{"formula": "cubic perovskite strontium ferrate(IV)", "case": "fixed BaFeO3 cell", "xc": "DFT-PBEsol", "mean nearest-neighbour distance [Å]": 2.114, "mean distance between the strontium site and the 12 closest atoms [Å]": 2.761}
{"formula": "Cu5 Ni1 Ti4", "sg": "P4/mmm", "xc": "DFT-PBEsol", "remark": "doubtful", "near-Fermi-level density of states (DOS, window half-width ≈ 0.2 eV) [states/eV per atom]": 0.990, "maximum local spin moment [μ_B]": 0.514}
{"formula": "LaZnFeO4", "sg": "R3m", "xc": "DFT-PBEsol", "volumetric mass density [g/cm³]": 5.725, "mean nearest-neighbour distance [Å]": 1.953, "lattice parameter a [Å]": 3.740, "unit-cell parameter c [Å]": 23.28, "mean distance between the lanthanum site and the 6 closest atoms [Å]": 2.384}
{"formula": "alpha-caesium lead iodide", "sg": "Pm-3m", "xc": "PW91", "me* [mₑ]": 0.18}
{"formula": "Sn3Si7", "sg": "R3m", "case": "-1.6% biaxial strain in the (0001) plane", "xc": "DFT-r2SCAN", "ΔE vs. the undeformed cell [meV per atom]": 6.799, "mean in-plane stress σ∥ (positive = tensile) [GPa]": -2.879}
{"formula": "Pb2 Se2 Sn1 Te1", "sg": "Imm2", "xc": "LAK", "computed E_gap [eV]": 0.46}
{"formula": "Co6 Ni1 Pt1", "sg": "P-6m2", "case": "uniaxially strained by -1% along [11-20]", "xc": "WC", "magnetic moment [Bohr magnetons per atom]": 1.36}
{"formula": "Al5 Co2", "sg": "P63/mmc", "case": "(0001)-plane biaxial strain: +2.4%", "xc": "DFT-PBE", "near-Fermi-level density of states (DOS, window half-width ≈ 0.4 eV) [states/eV per atom]": 0.308}
{"formula": "La1 Pt2 Si1", "sg": "R-3m", "xc": "PET-OMat-S (machine-learned potential)", "atomic volume [Å3/atom]": 20.6}
{"formula": "Ba2 Bi2 Se5", "sg": "P-3m1", "xc": "rev-vdW-DF2", "remark": "without LO-TO splitting", "ω_max(Γ) [cm^-1]": 168}
{"formula": "Mn1 Ni1 O7 V2", "sg": "C2", "xc": "DFT-PBE", "remark": "not the ground state", "mean distance between the nickel site and the 6 closest atoms [Å]": 2.059}
{"formula": "rhombohedral perovskite lanthanum aluminum oxide", "xc": "DFT-HSE06", "computed E_gap [eV]": 5.55, "observed": "band gap 5.6 eV (single crystal, optical measurement)"}
{"formula": "Al1 Ga1 In1 P3", "sg": "Cm", "case": "(100)-plane biaxial strain: +0.75%", "xc": "DFT-PBE", "maximum distance from Ga to its first-shell neighbors [Å]": 2.423, "out-of-plane strain normal to (100) [%]": -0.426}
{"formula": "rock-salt HfN", "sg": "Fm-3m", "xc": "DFT-r2SCAN", "incompressibility [GPa]": 292, "observed": "bulk modulus 260 GPa"}
{"formula": "indium monophosphide", "xc": "GW (G0W0@LDA)", "computed E_gap [eV]": 1.04, "observed": "band gap 1.29 eV (zincblende, 300 K)"}
{"formula": "O4 Si1 Sn1", "sg": "Cmmm", "case": "-4.5% (100) biaxial strain, out-of-plane dimension fixed", "xc": "GW (G0W0@LDA)", "computed lowest direct band-gap energy E_dir [eV]": 5.591}